Simulation summary

formula & space group & case & theory & remark & result & experiment \\
\hline
Cr2 Mn1 S4 & #141 & bismuth substituting for manganese, 1 in 4 & DFT-LDA & doubtful: the moment doesn't fit the electron count, so bands are partly filled on this k-mesh & total spin moment per cell 34.47 μ_B; largest local spin magnetic moment μ_spin 3.598 μ_B & - \\
Mn6AlGaC2 & Fm-3m & - & r²SCAN & - & net spin moment 1.92 Bohr magnetons per atom & - \\
Bi2 In1 Sb1 Te6 & - & ultrathin sheet & PBE0@PBE & - & calculated widest gap in the density of states around E_F 1.521 eV; calculated HOMO-LUMO gap 1.521 eV & - \\
face-centered cubic Li & - & (001) slab, 17.2 Å film & DFT-LDA & - & surface energy γ 0.63 J m⁻² & - \\
Co2 Ni1 Si6 & #71 & - & vdW-DF-cx & - & density of states N(E) averaged over approximately E_F ± 0.2 eV 0.222 states/eV per atom & - \\
FeTeS & Pmn21 & (100) surface, 5.4 Å film & GGA-PBEsol & doubtful & mean nearest-neighbour (NN) spacing 2.189 Å; film thickness (nucleus to nucleus) 3.851 Å; minimum nearest-neighbour distance 2.045 Å & - \\
Al2 In1 P3 & #156 & neutral phosphorus vacancy (next to 3 Al and 1 In), 24-atom cell, from the pure elements & PBEsol+D3(BJ) & doubtful: it includes the strain energy of another functional's geometry & E_form 3.76 eV & - \\
PtSnMoSe6 & R3 & sheet, 2 layers & HSEsol & doubtful: the cells may differ in a second way, such as a distortion that only some of them made, so their differences needn't come from the stated change & calculated electronic band gap 0.58 eV & - \\
Ga2 In1 O6 Sc1 & #146 & tin substituting for gallium (site 2 of 2), 25% Sn & GGA-PBE & doubtful & total spin moment per cell 0.085 μ_B; largest local spin magnetic moment μ_spin 0.029 μ_B & - \\
CsAgF3 perovskite & #140 & - & SCAN & - & density of states N(E) averaged over approximately E_F ± 0.4 eV 0.239 states/eV per atom & - \\
K1 La1 O6 Ti2 & #225 & - & GGA-PBE & - & a 7.863 Å; ρ 5.052 g/cm³; mean nearest-neighbour (NN) spacing 2.129 Å; avg. distance from Ti to its 6 NNs 1.966 Å & - \\
famatinite-type Cu3SbSe4 & - & (100) slab, 11.5 Å film & GGA-PBE & - & electron work function 4.95 eV & - \\
Cr1 Sb2 & #58 & - & GGA-PBE & not the ground state & a 5.978 Å; length of lattice vector b 6.900 Å; c 3.449 Å & a = 6.034, b = 6.866, c = 3.266 Å (polycrystal, X-ray diffraction, on the paper's own axes) \\
β-Si3N4 & #176 & (0001) slab, 4.4 Å film & DFT-LDA & - & conduction band minimum below the vacuum level 4.85 eV & Si3N4 (amorphous): electron affinity 2.1 eV \\
Ga1 In2 P3 & #156 & (11-20) slab, 10.1 Å film & MACE-MPA-0+D3(BJ) (machine-learned potential) & - & surface energy γ 0.78 J m⁻² & - \\
S & #221 & (11-20) slab, 8.9 Å film & GGA-PBEsol & - & density of states N(E) averaged over approximately E_F ± 0.2 eV 0.495 states/eV per atom & - \\
B20 CoSi & - & tin substituting for silicon, 1 in 16 & PET-MAD-S 1.6 (machine-learned potential) & - & ΔE_sub 2.62 eV & - \\
V2 W3 & #12 & - & GGA-PBEsol & - & calculated electronic band gap 0.00 eV & - \\
ordered Ba0.75Sr0.25 & #225 & - & GGA-PBEsol & - & a 9.657 Å; ρ 3.685 g/cm³; mean nearest-neighbour (NN) spacing 4.181 Å; minimum nearest-neighbour distance 4.181 Å & - \\
Li2 Nb1 O6 Ta1 & #148 & (11-20) slab, 7.8 Å film & GGA-PBE & doubtful: the cell's symmetry or starting geometry may have kept it from a lower structure & VBM depth below vacuum 6.91 eV & - \\
Ga1 P6 Sb1 & #160 & under +2% of biaxial strain in the (0001) plane (on the ordered crystal's own axes) & GGA-PBEsol & - & density of states N(E) averaged over approximately E_F ± 0.4 eV 0.194 states/eV per atom & - \\
B2 CoAl & #221 & - & DFT-LDA & - & Poisson's ratio (Voigt–Reuss–Hill average) 0.241; polycrystalline longitudinal elastic wave velocity v_l 7.605 km/s; transverse sound velocity v_t of the polycrystalline aggregate 4.441 km/s; Debye temperature from elastic constants 662.7 K & Debye temperature 630 K (calorimetric, adiabatic low-temperature calorimetry) \\
NiAs-type TiS & - & (10-10) slab, 5.6 Å film & GGA-PBE & - & electron work function 3.91 eV & - \\
Al1 As1 P1 Tl1 & #156 & (11-20) slab, 6.2 Å film & HSE & - & conduction band minimum below the vacuum level 4.51 eV & - \\